{"compound": "Zr3Co4Ge2Si2", "space_group": "No. 71", "method": "r²SCAN", "cell parameter a [Å]": 3.777, "lattice constant b [Å]": 6.496, "c [Å]": 12.83, "density [g/cm^3]": 7.498, "average nearest-neighbor distance [Å]": 2.453}
{"compound": "Ni5In2Sn intermetallic", "space_group": "No. 139", "method": "RPA@r2SCAN", "ΔHf [eV per atom]": -0.1}
{"compound": "silver bismuth fluoride AgBiF4", "space_group": "No. 31", "method": "AM05", "remark": "doubtful", "direction-averaged hole mass mh (harmonic mean) [m0]": 5.259}
{"compound": "C16H4Br4N4", "space_group": "No. 2", "method": "r2SCAN+D4", "remark": "doubtful", "electron effective mass [m0]": 2.75}
{"compound": "NaHg2GaS4", "space_group": "I-42m", "system": "+1.5% biaxial strain in the (001) plane", "method": "DD-r2SCANH", "calculated band gap Eg [eV]": 1.8}
{"compound": "Na2FeC5N6H4O3", "space_group": "No. 58", "system": "-1% biaxial strain in the (001) plane", "method": "r²SCAN", "lowest Γ-point phonon frequency excluding acoustic modes (imaginary reported as negative) [1/cm]": 14.41}
{"compound": "lanthanum boride LaB6", "space_group": "No. 123", "system": "on the lattice of PuB6", "method": "PBEsol", "average nearest-neighbor distance [Å]": 1.819, "⟨dNN⟩ (La site, 24-fold coordination) [Å]": 2.994}
{"compound": "silver indium selenide AgInSe2", "space_group": "No. 166", "method": "LDA", "cell volume per atom [Å³/atom]": 22, "expt.": "AgInSe2 (I-42d): volume = 27.00 Å³/atom (diffraction)"}
{"compound": "nickel silver copper germanide NiAgCu12Ge2", "space_group": "No. 44", "system": "-3.6% biaxial strain in the (001) plane, other dimensions held", "method": "PBEsol", "calculated band gap Eg [eV]": 0.0}
{"compound": "strontium copper germanide SrCu4Ge3", "space_group": "No. 123", "system": "on the lattice of SrAg4Ge3", "method": "r²SCAN", "bulk modulus K [GPa]": 16}
{"compound": "Zr4FePdP2", "space_group": "Pm", "method": "PBEsol+DMFT", "largest local d moment surviving at long times in the paramagnet [μ_B]": 0.368, "maximum short-time (τ = 0) d-shell moment [μ_B]": 1.797, "QP mass enhancement": 1.124}
{"compound": "lead vanadium molybdenum selenide Pb2VMo2Se10", "space_group": "No. 164", "system": "on the lattice of Sn2VMo2Se10", "method": "HSE06", "remark": "doubtful: the cells may be in different spin or electronic states, so their differences needn't come from the stated change", "magnetic moment [μ_B/atom]": 0.1}
{"compound": "CH4N2O", "space_group": "No. 62", "system": "at 4 GPa", "method": "rVV10", "cell volume per atom [Å³/atom]": 7}
{"compound": "Y4AuAl3", "space_group": "Pmm2", "method": "PET-OMat-S (machine-learned potential)", "cell volume per atom [Å³/atom]": 25}
{"compound": "Cd2SnGeAs4", "space_group": "No. 39", "method": "TM", "remark": "doubtful: it includes the strain energy of another functional's geometry", "ΔHf [eV per atom]": 0.0}
{"compound": "GeF4", "space_group": "No. 217", "method": "HSE06+BSE", "binding energy Eb of the lowest-energy direct exciton [eV]": 3.831, "optical gap (lowest bright exciton) [eV]": 5.373, "strong-absorption onset (α = 10 μm⁻¹) [eV]": 5.168, "reflectance at 589 nm [%]": 3.119, "refractive index n (λ = 589 nm)": 1.429}
{"compound": "ReSTe", "space_group": "No. 216", "system": "+3% biaxial strain in the (111) plane, other dimensions held", "method": "HSE06", "calculated smallest direct gap [eV]": 0.882}
{"compound": "barium silver phosphide Ba3Ag2P4", "space_group": "No. 12", "method": "PET-MAD-S 1.6 (machine-learned potential)", "remark": "without LO-TO splitting", "highest-frequency Γ mode without LO–TO splitting [1/cm]": 331}
{"compound": "Mo4Rh8Co3Ni intermetallic", "space_group": "No. 8", "system": "+2% biaxial strain in the (010) plane, other dimensions held", "method": "PBEsol", "near-Fermi-level density of states (DOS, window half-width ≈ 0.4 eV) [states/eV per atom]": 0.866, "spin polarization around the Fermi energy [%]": -4.64, "highest spin moment of any atom [μ_B]": 0.862, "E_strain [meV atom⁻¹]": 20.26, "mean biaxial stress (tension positive) [GPa]": 11.80}
{"compound": "V2FePt5 intermetallic", "space_group": "No. 115", "method": "PBEsol", "remark": "doubtful", "near-Fermi-level density of states (DOS, window half-width ≈ 0.2 eV) [states/eV per atom]": 0.899, "spin polarization around the Fermi energy [%]": -50.55, "highest spin moment of any atom [μ_B]": 2.496}
{"compound": "calcium iron germanide CaFeGe2", "space_group": "No. 63", "method": "LDA", "near-Fermi-level density of states (DOS, window half-width ≈ 0.2 eV) [states/eV per atom]": 0.884, "highest spin moment of any atom [μ_B]": 1.577}
{"compound": "Sc3CoCu2 intermetallic", "space_group": "No. 123", "method": "vdW-DF-C09", "remark": "doubtful", "spin polarization around the Fermi energy [%]": 4.83}
{"compound": "CoCu3Ti3Al", "space_group": "C222", "method": "EAM (force field)", "cell volume per atom [Å³/atom]": 15}
{"compound": "rock-salt CoN", "method": "WC", "near-Fermi-level density of states (DOS, window half-width ≈ 0.2 eV) [states/eV per atom]": 1.492, "Fermi-surface average of vF [10⁵ m/s]": 1.951, "spin polarization around the Fermi energy [%]": -29.87, "highest spin moment of any atom [μ_B]": 0.151}
{"compound": "Fe5Ni2 intermetallic", "space_group": "No. 12", "method": "EAM (force field)", "lowest Γ-point phonon frequency excluding acoustic modes (imaginary reported as negative) [1/cm]": 138.1}
{"compound": "scheelite SrWO4", "system": "-1.2% biaxial strain in the (110) plane", "method": "LMBJ", "calculated smallest direct gap [eV]": 5.629}
{"compound": "zirconium titanium cobalt silicide Zr2TiCo2Si3", "space_group": "No. 36", "method": "r2SCAN+rVV10", "calculated band gap Eg [eV]": 0.0}
{"compound": "Hf5RhIr4 intermetallic", "space_group": "No. 123", "method": "PBEsol", "cell volume per atom [Å³/atom]": 17}
{"compound": "NiZn2Cu5 intermetallic", "space_group": "No. 47", "method": "PET-OMat-S (machine-learned potential)", "G_VRH [GPa]": 42.35, "Hill-averaged Young's modulus [GPa]": 115.1, "Poisson's ratio from the Hill-averaged bulk and shear moduli": 0.358, "polycrystalline longitudinal elastic wave velocity vl [km/s]": 4.712, "polycrystalline transverse sound velocity [km/s]": 2.214, "θD^el [K]": 322.4}
{"compound": "scandium hafnium nitride Sc5HfN5", "space_group": "No. 12", "system": "at 9 GPa", "method": "HSE06", "calculated band gap Eg [eV]": 0.0}
{"compound": "zirconium palladium germanide ZrPdGe", "space_group": "No. 186", "method": "HSE06", "near-Fermi-level density of states (DOS, window half-width ≈ 0.2 eV) [states/eV per atom]": 0.226, "G_VRH [GPa]": 69.80, "Hill-averaged Young's modulus [GPa]": 180.8, "ΔE (vs. Pnma phase) [meV atom⁻¹]": 84.96, "Poisson's ratio from the Hill-averaged bulk and shear moduli": 0.295, "polycrystalline longitudinal elastic wave velocity vl [km/s]": 5.317}
{"compound": "B-Ta2O5", "space_group": "C2/c", "system": "-1.5% uniaxial strain along [100]", "method": "HSE06", "cell volume per atom [Å³/atom]": 12, "expt.": "unstrained Ta2O5 (Pmmm): volume = 12.73 Å³/atom (diffraction)"}